Simulation summary

- tetragonal ordered Cd₀.₂Zn₀.₈Se (I4̄m2), [110] axis strained uniaxially by +1.6%: PET-OMat-S (machine-learned potential) volume per atom 25 A^3/atom
- wurtzite MgTe (P6₃mc), [0001] axis strained uniaxially by +2.4%: GGA-PBE volume per atom 35 A^3/atom [measured: unstrained MgTe (P63mc): volume = 32.42 Å³/atom (diffraction)]
- tetragonal Fe (I4/mmm): GGA-PBE volume per atom 11 A^3/atom [measured: Fe (Im-3m): volume = 11.77 Å³/atom (300 K, diffraction)]
- tetragonal ordered In₀.₅Ga₀.₅Se (P4/mmm): GGA-PBEsol volume per atom 22 A^3/atom
- monoclinic ordered TiSi₀.₇₅Ge₀.₂₅ (P2/m), (001) in-plane biaxial strain of +2.4%: PET-OMat-S (machine-learned potential) volume per atom 15 A^3/atom
- monoclinic BaSrTi₂O₆ (Cm): SevenNet-0+D3(BJ) (machine-learned potential) volume per atom 13 A^3/atom
- trigonal ordered WSe₁.₇₅Te₀.₂₅ (P3m1), (0001) in-plane biaxial strain of +2%: GFN1-xTB (tight binding) volume per atom 19 A^3/atom
- monoclinic PbSnSTe (Cm): MACE-MPA-0 (machine-learned potential) volume per atom 31 A^3/atom
- Ag3VO4 (P-1), +1% biaxial strain in the (001) plane: GGA-PBEsol (remark: doubtful: it relaxed to a cell whose proportions differ from the given one's by over 8%) volume per atom 14 A^3/atom [measured: unstrained Ag3VO4 (C2/c): volume = 14.55 Å³/atom (153 K, diffraction)]
- cubic perovskite KNiF3 (Pm-3m), -0.75% biaxial strain in the (001) plane: PBEsol+U (remark: not the ground state) volume per atom 13 A^3/atom
- orthorhombic Pb₃ZrTi₂O₉ (Pmm2): GGA-PBEsol volume per atom 13 A^3/atom
- rutile NiF2 (P42/mnm), +1.6% uniaxial strain along [110]: GGA-PBEsol volume per atom 11 A^3/atom [measured: unstrained NiF2 (P42/mnm): volume = 11.11 Å³/atom (diffraction)]
- cubic CeZrNi₄ (F4̄3m), (001) in-plane biaxial strain of -2%: GGA-PBEsol volume per atom 14 A^3/atom
- NbWMoSi6 (Fmm2), -0.8% biaxial strain in the (001) plane: GGA-PBEsol volume per atom 14 A^3/atom
- Ta5N6 (P63/mcm), +1% uniaxial strain along [11-20]: GGA-PBE volume per atom 11 A^3/atom [measured: unstrained Ta5N6 (P63/mcm): volume = 10.92 Å³/atom (diffraction)]
- EuNb2O6 (P4/mmm): GGA-PBEsol volume per atom 14 A^3/atom
- orthorhombic SnSrTi₂O₆ (Amm2): r²SCAN volume per atom 12 A^3/atom
- Na2TaBiO6 (P4/mmm), -1% uniaxial strain along [100]: GGA-PBE volume per atom 13 A^3/atom
- monoclinic Li₂TeO₃ (Cc): PET-OMat-S (machine-learned potential) volume per atom 13 A^3/atom [measured: Li2TeO3 (C2/m): volume = 27.53 Å³/atom (diffraction)]
- tetragonal Ba₂SnPbO₆ (P4/mmm): vdW-DF-cx volume per atom 15 A^3/atom
- alpha-FePO4 (P3121): MACE-MPA-0 (machine-learned potential) (remark: not the ground state) volume per atom 16 A^3/atom [measured: volume = 13.62 Å³/atom (173 K, diffraction)]
- monoclinic RbBiO₂ (C2/c): PET-MAD-S 1.6 (machine-learned potential) volume per atom 21 A^3/atom
- tetragonal La₃FeAl₂O₉ (P4/mmm), (110) in-plane biaxial strain of +2%: GGA-PBEsol volume per atom 11 A^3/atom
- rhombohedral NaLiSb₂F₁₂ (R3̄m): PET-MAD-S 1.6 (machine-learned potential) volume per atom 16 A^3/atom
- WCu5 (P6322), at 12 GPa: GGA-PBE volume per atom 12 A^3/atom
- TiYSc2O6 (R32): GGA-PBE volume per atom 12 A^3/atom
- orthorhombic FePtNi (Imm2): MACE-MPA-0 (machine-learned potential) volume per atom 13 A^3/atom
- 2H-SiC: GFN1-xTB (tight binding) volume per atom 11 A^3/atom [measured: volume = 10.34 Å³/atom (diffraction)]
- trigonal ZrSnSSe₃ (P3m1), (0001) in-plane biaxial strain of +2%: CHGNet 0.3.0+D3(BJ) (machine-learned potential) volume per atom 24 A^3/atom
- orthorhombic CsCuBr₃ (C222₁): GGA-PBEsol volume per atom 30 A^3/atom [measured: volume = 30.98 Å³/atom (diffraction)]
- rhombohedral Sc₃SbTe₆ (R3m): PBE+D3(BJ) volume per atom 29 A^3/atom
- monoclinic CGeSi₁₀ (Cm): GGA-PBEsol volume per atom 18 A^3/atom